DFT results

Compound  Space group  System  Functional  Mean atomic volume [A^3/atom]  experimental value
Ta$_3$Al$_2$  Cmmm  -  r2SCAN meta-GGA  16.9  -
PrCuO$_2$  R$\bar{3}$m  -  r²SCANh  17.6  volume = 17.34 Å³/atom (diffraction)
Zn$_5$Ga$_5$SbAs$_4$S$_5$  Pmm2  -  r2SCAN meta-GGA  21.7  -
full-Heusler Fe$_2$TaGa  -  NM calculation  r2SCAN meta-GGA  12.6  -
Ag2CdSnTe4  I-42m  -  HSE06+D3  32.2  -
MgAl$_2$Nb$_4$O$_{10}$  Pnnm  -  r2SCAN meta-GGA  11.0  -
Rb$_8$AuIn$_{11}$  R$\bar{3}$c  -  r²SCANh  40.5  -
Be$_5$Al$_6$O$_{14}$  P2$_1$  -  r2SCAN meta-GGA  8.2  -
SrCd$_3$O$_4$  Cmmm  -  HSE06 hybrid DFT  13.9  -
Ta$_2$Nb$_4$InSb  Pmmm  -  r2SCAN meta-GGA  18.6  -
Li2BiSbO6  R3  -  r2SCAN meta-GGA  11.9  -
FeBe$_2$Si$_3$  I4cm  -  r2SCAN meta-GGA  12.0  -
ThPo$_4$Te  Cmcm  -  r²SCAN+D4  41.6  -
GdYCu$_2$O$_4$  P$\bar{3}$m1  -  r2SCAN meta-GGA  15.7  -
Ag$_3$SbS$_4$  Pmn2$_1$  -  r2SCAN meta-GGA  24.2  -
Ag6Ge4Si6P12S  I-43m  -  r2SCAN meta-GGA  19.7  -
CsFeF6  R-3  -  HSE06 hybrid DFT  18.3  -
CdCN2  R-3m  -  HSE06 hybrid DFT  13.3  volume = 13.10 Å³/atom (diffraction)
Rb$_2$CdGeTe$_4$  Fddd  -  r²SCAN+rVV10  38.1  -
CoSbTe  P2$_1$3  -  r2SCAN meta-GGA  20.3  -
Cu$_2$BeGe$_2$Si$_3$As$_8$  P$\bar{4}$  -  HSE06 hybrid DFT  20.7  -
K$_2$CuNpO$_6$  I4/m  -  r²SCAN+U  14.1  -
Ac$_2$Ge$_2$O$_7$  Fd$\bar{3}$m  -  r2SCAN meta-GGA  13.2  -
GeSiAs$_2$  P2/m  -  r2SCAN meta-GGA  31.8  -
W$_3$N  R$\bar{3}$c  -  r2SCAN meta-GGA  13.2  -
LaAg$_4$Cd$_7$  I4$_1$/a  -  DFT (PBEsol)  20.6  -
In$_4$Te$_7$Se$_3$  Pm  -  r²SCAN+rVV10  32.2  -
ScTiBe$_2$Ge$_2$  P$\bar{3}$m1  -  r2SCAN meta-GGA  14.4  -
HfNbP  Pnma  -  r2SCAN meta-GGA  16.7  -
TlYSe$_2$  R$\bar{3}$m  -  r²SCAN+rVV10  28.6  -
Nb$_5$N$_6$  P6$_3$/mcm  -  DFT (PBEsol)  10.9  volume = 11.02 Å³/atom (diffraction)
SbPS4  C2  -  r²SCAN+rVV10  24.1  SbPS4 (P-1): volume = 25.58 Å³/atom (293 K, diffraction)